1. Ag₇Ga (space group Fmmm): GGA-PBEsol volume 16.5 Å³ per atom
2. Ag₄Cu₃Al (space group I4/mmm), +2.4% axial strain in the [001] direction: r²SCAN volume 14.9 Å³ per atom
3. FeCdSn₅ (space group Ama2): GGA-PBEsol volume 23.3 Å³ per atom
4. α-molybdenum monoboride, pressurized to 2 GPa: r²SCAN volume 10.2 Å³ per atom [observed: MoB (I41/amd) at ambient pressure: volume 10.23 Å³/atom (diffraction)]